HSE06+D3(BJ) run on Bi5SbS4Te5 (space group P1), neutral bismuth vacancy (site 2 of 5), 30-atom cell, from the pure elements (remark: doubtful: it includes the strain energy of another functional's geometry) finished: formation energy = 2.2 eV
B1WC run on tantalum niobium vanadium sulfide (TaNb2VS10) (space group Pm) (remark: doubtful: it includes the strain energy of another functional's geometry) finished: alloy formation enthalpy from the Pm parent compounds Nb3VS10 and Ta3VS10 = 0.068 meV/atom
hybrid DFT (HSE06) run on Mg2SnSiP4 (space group I-4), (100)-oriented surface, 11.6 Å film finished: theoretical smallest valence-to-conduction band gap at the same k-point = 1.622 eV
DFT-PBEsol run on Ta2WAl intermetallic (space group P4/mmm), neutral antisite tantalum on the tungsten sublattice, 32-atom cell finished: electronic DOS in a window of about ±0.4 eV centered on the Fermi energy = 0.588 states/eV per atom
DFT (r2SCAN) run on niobium tungsten aluminum nitride (NbW3Al2N6) (space group R3), carbon replacing nitrogen (site 3 of 4), 5.56% C (remark: doubtful: the cells may differ in a second way, such as a distortion that only some of them made, so their differences needn't come from the stated change) finished: lattice parameter a = 5.325 Å, lattice parameter c = 17.15 Å, ΔV/V (per-atom volumes) = 1.260 %
PET-MAD-S 1.6 (machine-learned potential) run on YZrAs (space group I4/mmm), neutral Zr vacancy, 30-atom cell, from the pure elements finished: formation energy = 0.9 eV
DFT-PBEsol run on magnesium cadmium zinc sulfide (MgCdZn4S6) (space group P3m1), neutral sulfur vacancy (site 1 of 6), 36-atom cell, from the pure elements finished: formation energy = 3.8 eV
DFT (LDA) run on CaPb intermetallic (space group P4/mmm) finished: atomic volume = 27 Å³ per atom
r2SCAN+D3(BJ) run on Hf3STe5 (space group P3m1), selenium replacing tellurium (site 5 of 5), 1 in 20 finished: substitution energy = -0.7 eV
GW (G₀W₀@r2SCAN) run on rhombohedral BN, neutral native boron interstitial, 50-atom cell (remark: doubtful) finished: theoretical largest Eg near the Fermi energy = 2.004 eV; vs experimental value: undoped BN (3-layer polytype, R3m): optical gap = 5.95 eV (8 K, micro-photoluminescence)
PET-MAD-S 1.6 (machine-learned potential) run on francium thallium bromide (Fr4TlBr5) (space group I4), (100)-oriented surface, 11.3 Å film finished: surface energy γ = 0.1 J m-2
vdW-DF run on K2MnI5 (space group I4mm), (100) surface, 12.5 Å film finished: IP = 5.8 eV
DFT-PBEsol run on Pt2NiCu9 intermetallic (space group P-3m1), (0001)-oriented surface, 12.5 Å film (remark: doubtful: the k-mesh, or the interpolation on it, may be too coarse) finished: electron work function = 5.0 eV
DFT (r2SCAN) run on platinum silicide (Pt2Si) (space group P31m), zinc replacing platinum (11-fold site), 1 in 18 finished: substitution energy = 0.3 eV
DFT-PBEsol run on lithium tin bismuth selenide (LiSn2BiSe4) (space group P2/m), zinc replacing bismuth, 1 in 4 (remark: doubtful) finished: substitution energy = 0.2 eV
DFT (r2SCAN) run on MnFeCoNi intermetallic (space group P3m1), (11-20)-oriented surface, 6.1 Å film (remark: doubtful) finished: surface energy γ = 1.8 J m-2
v2-sregTM run on PdSn4 intermetallic (space group P4/nbm), (101)-oriented surface, 8.5 Å film finished: electronic DOS in a window of about ±0.2 eV centered on the Fermi energy = 0.356 states/eV per atom
optB86b-vdW run on WO3 (space group P63/mcm), N substituting for O (next to 1 W), 1 in 18 finished: net spin magnetization integrated over the cell = 1 μ_B, maximum local spin moment = 0.452 μ_B
PBEsol+DMFT run on lithium copper oxide (Li5CuO4) (space group C2/m), (100)-oriented surface, 4.5 Å film finished: theoretical E_gap = 2.3 eV
DFT (LDA) run on PuGa3 intermetallic (space group R-3m), tin replacing gallium (site 2 of 2), 1 in 24 finished: electronic DOS in a window of about ±0.4 eV centered on the Fermi energy = 1.304 states/eV per atom, net spin magnetization integrated over the cell = 0.055 μ_B, maximum local spin moment = 4.840 μ_B
vdW-DF2 run on titanium silicide (TiSi) (space group Cmcm), (010)-oriented surface, 14.0 Å film finished: surface energy γ = 1.5 J m-2
DFT (r2SCAN) run on barium platinum oxide (BaPtO3) (space group P6_3mc) finished: theoretical E_gap = 2.3 eV
PET-MAD-S 1.6 (machine-learned potential) run on AgAu3Hg4Se2S2 (space group P1) (remark: doubtful: it relaxed to a cell whose proportions differ from the given one's by over 8%) finished: transverse elastic wave velocity in the polycrystal = 0.705 km s⁻¹, Debye temperature from elastic constants = 80.60 K
HISS run on stannite-type Cu2CoGeS4 (remark: not the ground state) finished: theoretical largest Eg near the Fermi energy = 2.177 eV, theoretical HOMO-LUMO gap = 2.177 eV, maximum local spin moment = 2.628 μ_B
DFT (LDA) run on zirconium selenide (Zr3Se4) (space group C2/m), (001)-oriented surface, 11.8 Å film finished: electronic DOS in a window of about ±0.2 eV centered on the Fermi energy = 0.371 states/eV per atom
hybrid DFT (HSE06) run on lead zinc sulfide (Pb3Zn2S5) (space group C2/m) finished: closest atom–atom distance = 2.238 Å
AM05 run on Cd4HgS4Se (space group Cm), (010)-oriented surface, 4.2 Å film (remark: doubtful: it includes the strain energy of another functional's geometry) finished: surface energy γ = 0.3 J m-2
DFT (r2SCAN) run on copper silicide (Cu3Si) (space group P6_3/mmc), (0001)-oriented surface, 8.1 Å film finished: theoretical E_gap = 0.0 eV
MACE-MPA-0 (machine-learned potential) run on Ir2PdNi intermetallic (space group R-3m) finished: atomic volume = 14 Å³ per atom
HLE17 run on hafnium niobium nitride (HfNb2N) (space group P4/nmm), (101)-oriented surface, 9.3 Å film finished: theoretical E_gap = 0.0 eV
SOGGA run on Sc3SiS2 (space group Immm), neutral hydrogen interstitial defect, 30-atom cell finished: electronic DOS in a window of about ±0.4 eV centered on the Fermi energy = 0.338 states/eV per atom
DFT (r2SCAN) run on Al5P2Sb3 (space group I-4m2), neutral Al vacancy (site 2 of 3), 50-atom cell, from the pure elements finished: formation energy = 2.5 eV